First-principles data

Crystal	Space group	System	expt.	Method	Remark	Result
FeIrPdGa	F-43m, cubic	-	-	SevenNet-0 (machine-learned potential)	-	E_form -0.31 eV/atom
bismuth monotelluride (BiTe)	Fm-3m, cubic	-1.5% isotropic strain within the (001) plane	-	PBEsol+SOC	-	density of states within about 0.2 eV of the Fermi energy 0.559 states/eV per atom; average electron speed at the Fermi level 10.72 10⁵ m/s
IrSn	R-3m	-	-	RPA@r2SCAN	-	ΔE relative to Cmcm 304.6 meV atom⁻¹
Ba₂CdB₂O₆	R-3m, rhombohedral	-	-	r2SCAN+rVV10	-	calculated band gap E_g 3.83 eV
BaIrRhO₆	P312, trigonal	-	-	vdW-DF-C09	doubtful: it includes the strain energy of another functional's geometry	E_form -1.51 eV/atom
K₃RhO₄	I4/mmm, tetragonal	-	-	r²SCAN	-	net magnetization 0.25 Bohr magnetons per atom
C6H13ClN2	Cmc21	at 2 GPa	-	r2SCAN+D3(BJ)	-	lowest zone-center optical phonon frequency (negative if imaginary) 61.54 cm^-1
Sc3RhCu2Al3	P-62m	-	-	TPSS	-	density of states within about 0.2 eV of the Fermi energy 0.830 states/eV per atom
TeAsI	P3m1	-	-	vdW-DF3-opt1	without LO-TO splitting	highest optical phonon frequency at Γ 213 cm^-1
V2O5	Pnma	-	V2O5 (Pmmn): refractive index 2.42	r²SCAN	doubtful: two programs disagree under PBEsol	reflectance at 589 nm 20.27 %; refractive index at 589 nm 2.638; refractive index at 193 nm 2.041; optical extinction coefficient at a wavelength of 193 nm 1.501
K₂AuLiTe₂	C2/m, monoclinic	-	-	PBEsol+D3(BJ)	-	calculated minimum direct energy gap 1.383 eV
Ti₃VC₂P₂	P-3m1, trigonal	-	-	GGA-PBEsol	-	E_form -1.04 eV/atom
SrHfS3	Cmcm	-	-	r²SCAN	-	orientationally averaged effective hole mass (harmonic average) 0.883 m₀
CH₃BCl₅NSi	P2₁/m, monoclinic	-	a = 7.1, b = 6.856, c = 8.973 Å (100 K, X-ray diffraction, on the paper's own axes)	r2SCAN+D3(BJ)	-	lattice parameter a 7.114 Å; unit-cell parameter b 6.792 Å; lattice parameter c 8.917 Å; mass density 1.897 g/cm3; mean nearest-neighbour distance 1.543 Å; angle between the a and c axes of the conventional cell 94.94 °
Ca2GeF8	C2/m	-	-	HSE	-	calculated minimum direct energy gap 7.877 eV
ordered RbMg₀.₅Cd₀.₅F₃	Fm-3m, cubic	-	-	GGA-PBEsol	-	CBM effective mass 0.51 m₀
ordered PbS₀.₅Se₀.₅	-	two-dimensional (2D) nanosheet	-	r²SCAN	doubtful	CBM depth below vacuum 2.69 eV
M-fergusonite lutetium orthoniobate	-	at the lattice parameters of DyNbO₄	-	GGA-PBEsol	-	polycrystalline shear wave velocity 2.868 km/s; Debye temperature derived from elastic moduli 415.1 K
NbWRu2Co2	Imm2	-	-	SevenNet-0 (machine-learned potential)	-	E_form -0.13 eV/atom
Ba2Cu2Cd2O5	C2/m	-	-	GAM	-	orientationally averaged effective hole mass (harmonic average) 2.802 m₀
Au2GaAsSe4	I-4	-	-	GGA-PBEsol	-	strong optical absorption onset E_onset at 10 μm⁻¹ 0.990 eV; reflectance at 589 nm 41.63 %; refractive index at 589 nm 2.864; optical extinction coefficient at a wavelength of 589 nm 2.167; refractive index at 193 nm 1.798; optical extinction coefficient at a wavelength of 193 nm 2.035
silicon(IV) selenide (SiSe₂)	Ibam, orthorhombic	at a pressure of 6 GPa	-	HSE06+D3	-	strong optical absorption onset E_onset at 10 μm⁻¹ 3.764 eV; reflectance at 589 nm 20.80 %; refractive index at 589 nm 2.677; optical extinction coefficient at a wavelength of 589 nm 0.000; refractive index at 193 nm 2.955; optical extinction coefficient at a wavelength of 193 nm 1.875
Sr₂Pd₃ZnGe₄	P-4m2, tetragonal	-	-	HSE	-	cell volume per atom 19.9 A^3/atom
molybdenum diarsenide (MoAs₂)	C2/m, monoclinic	-	-	r2SCAN+rVV10	-	density of states within about 0.2 eV of the Fermi energy 0.327 states/eV per atom
NaScSn2O6	R3	-	-	GGA-PBEsol	doubtful	orientationally averaged effective hole mass (harmonic average) 3.313 m₀
BaSe2O	P-421m	-	-	HSE	-	mass density 4.887 g/cm3; mean nearest-neighbour distance 2.218 Å; lattice parameter a 6.915 Å; lattice parameter c 4.424 Å; mean bond length between the O site and its 2 nearest neighbours 1.860 Å
CoCrCl6	R-3	-	-	r²SCAN	-	mass density 3.321 g/cm3; mean nearest-neighbour distance 2.339 Å; lattice parameter a 5.927 Å; lattice parameter c 15.96 Å; mean bond length between the Cl site and its 2 nearest neighbours 2.359 Å
Ba₂BiI	R-3m, rhombohedral	-	-	WC	-	CBM effective mass 0.40 m₀
Cd5Mg3Se6Te2	R3m	-	-	r²SCAN	-	CBM effective mass 0.14 m₀
tetragonal CHN	I4mm, tetragonal	at a pressure of 2 GPa	-	rVV10	-	lowest zone-center optical phonon frequency (negative if imaginary) 264.7 cm^-1
NpPt	Cmcm	+3% biaxial strain in the (001) plane	-	GGA-PBEsol	-	longest Pt bond length in the first coordination shell 3.174 Å; lattice strain Δd/d_0 of the (001) planes -4.400 %
MgNa₂SnS₄	I-4, tetragonal	at the lattice parameters of MgNa₂SnSe₄	-	HSE	doubtful: it relaxed to a cell whose proportions differ from the given one's by over 8%	calculated minimum direct energy gap 3.238 eV; orientationally averaged effective hole mass (harmonic average) 0.922 m₀; G_VRH 11.78 GPa; VRH Young's modulus 28.50 GPa; C11 35.26 GPa; C12 4.50 GPa